At the optB88-vdW level, LiAuH₂ in R-3m (uniaxially strained by +1.5% along [0001]) shows a volume per atom of 10.8 A^3/atom. At the r2SCAN+rVV10 level, Cu₂SiS₃ in Imm2 (under biaxial strain of -1.5% in the (010) plane) shows a volume per atom of 16.9 A^3/atom. According to PBEsol+D3(BJ), ceria (cerium(IV) oxide) (under biaxial strain of +1% in the (111) plane) has a volume per atom of 13.1 A^3/atom. Measurements on unstrained CeO2 (Fm-3m) find a volume of 13.19 Å³/atom (295 K, diffraction). At the DFT (r2SCAN) level, BaYSe₂F in P4/mmm (under biaxial strain of -3% in the (001) plane) shows a volume per atom of 25.8 A^3/atom. According to PET-OMat-S (machine-learned potential), Nb₂WMoC₄ in P3m1 has a volume per atom of 11.1 A^3/atom. At the EAM (force field) level, TiNiCu in I4mm (remark: doubtful: it relaxed to a cell whose proportions differ from the given one's by over 8%) shows a volume per atom of 13.5 A^3/atom. At the rev-vdW-DF2 level, AgCu₂PTe₄ in I-42m shows a volume per atom of 28.2 A^3/atom. At the hybrid DFT (HSE06) level, AgCuGa₂S₂Te₂ in C2 shows a volume per atom of 24.5 A^3/atom. According to SevenNet-l3i5 (machine-learned potential), Ir₅Rh in P4/mmm has a volume per atom of 14.5 A^3/atom. According to HSE06+D3(BJ), NbReS₃Se in P3m1 has a volume per atom of 17.5 A^3/atom. According to PET-MAD-S 1.6 (machine-learned potential), Cs₂AlBr₅ in P4/mmm has a volume per atom of 39.0 A^3/atom. According to PET-OMat-S (machine-learned potential), NbTaMo₄ in Cmmm has a volume per atom of 16.5 A^3/atom. At the r2SCAN+rVV10 level, TlF in P4/nmm (at 0.5 GPa) shows a volume per atom of 20.0 A^3/atom. Experimentally, TlF (P4/nmm) at ambient pressure has a volume of 21.91 Å³/atom (diffraction). At the DFT-PBEsol level, Ga₂SiTe in I-42d (uniaxially strained by +2% along [001]) shows a volume per atom of 25.7 A^3/atom. At the DFT-PBEsol level, Nb₃VC₂N₂ in R-3m shows a volume per atom of 10.3 A^3/atom. According to DFT (r2SCAN), InP (indium(III) phosphide) in P-6m2 has a volume per atom of 21.6 A^3/atom. In experiments on InP (F-43m), the volume is 25.41 Å³/atom (diffraction).